## Mo3As4 (space group C2/m)
r²SCAN results
atomic volume: 17 Å^3/atom

## Tl2AgI3 (space group R-3)
r2SCAN+rVV10 results
atomic volume: 34 Å^3/atom
observed: volume = 34.87 Å³/atom (diffraction)

## PbSiF6 (lead fluorosilicate) (space group R-3)
r²SCAN results
atomic volume: 12 Å^3/atom

## Na2HfI6 (space group R-3)
r2SCAN+rVV10 results
atomic volume: 37 Å^3/atom

## ordered LiBa0.5Ca0.5H3 (space group I-42m)
r²SCAN results
atomic volume: 11 Å^3/atom

## HAsO2 (space group Iba2)
r²SCAN results
atomic volume: 13 Å^3/atom

## NaVO2(OH)2 (space group Fdd2)
r²SCAN results
atomic volume: 11 Å^3/atom

## KLaSbH (space group P4/nmm)
r2SCAN+rVV10 results
atomic volume: 28 Å^3/atom

## YRe2 (space group P6_3/mmc)
GGA-PBE results
atomic volume: 19 Å^3/atom

## TlZnBr3 (space group P2_12_12_1)
r2SCAN+rVV10 results
atomic volume: 31 Å^3/atom

## Tl2Cu2GeS4 (space group C2)
HSE06+D3 results
atomic volume: 20 Å^3/atom

## Rh3CuSn2 (space group C2/m)
r²SCAN results
atomic volume: 15 Å^3/atom

## TaO(PO4) (tantalum oxyphosphate) (space group Cmcm)
r²SCAN results
atomic volume: 15 Å^3/atom
observed: TaO(PO4) (P21/c): volume = 14.08 Å³/atom (diffraction)

## PaAsO (space group P4/nmm)
r²SCAN results
atomic volume: 17 Å^3/atom

## NdRhSi (space group P4/nmm)
r²SCAN results
atomic volume: 20 Å^3/atom

## Mg3NF3 (space group Pm-3m)
r²SCAN results
atomic volume: 11 Å^3/atom
observed: volume = 10.71 Å³/atom (diffraction)

## Ta5Ni6Sn6 (space group P31m)
r²SCAN results
atomic volume: 17 Å^3/atom

## Ba2CuO2I (space group Pmmn)
r2SCAN+rVV10 results
atomic volume: 29 Å^3/atom
observed: Ba2CuO2I (P21/m): volume = 28.10 Å³/atom (diffraction)

## Nb2MoO6(SeO4)2 (space group C2)
HSE06+D3 results
atomic volume: 14 Å^3/atom

## ScInSn (space group I4_1/amd)
GGA-PBE results
atomic volume: 23 Å^3/atom

## B19 WIr
GGA-PBE results
atomic volume: 15 Å^3/atom
observed: volume = 14.78 Å³/atom (diffraction)

## Ni2FeTe2 (space group P2_1/m)
r²SCAN results
atomic volume: 19 Å^3/atom

## Tb2TiN2S2 (space group Cmce)
GGA-PBEsol results
atomic volume: 16 Å^3/atom

## Ca2Fe12P7 (space group P-6)
r²SCAN results
atomic volume: 13 Å^3/atom

## TlBi (space group Pm-3m)
r²SCAN results
atomic volume: 31 Å^3/atom

## CaSn3 (space group Pm-3m)
r2SCAN+rVV10 results
atomic volume: 26 Å^3/atom
observed: volume = 26.49 Å³/atom (diffraction)

## TiP (space group P63/mmc)
r²SCAN results
atomic volume: 15 Å^3/atom

## Hf2Bi (space group C2/m)
r2SCAN+rVV10 results
atomic volume: 23 Å^3/atom

## KPb4LaF12 (space group C2/m)
r²SCAN results
atomic volume: 17 Å^3/atom

## RbC2 (space group P63/mmc)
r2SCAN+rVV10 results
atomic volume: 26 Å^3/atom

## LiVMoO6 (space group Cm)
r2SCAN+U results
atomic volume: 12 Å^3/atom

## WON (space group P21/c)
r²SCAN results
atomic volume: 11 Å^3/atom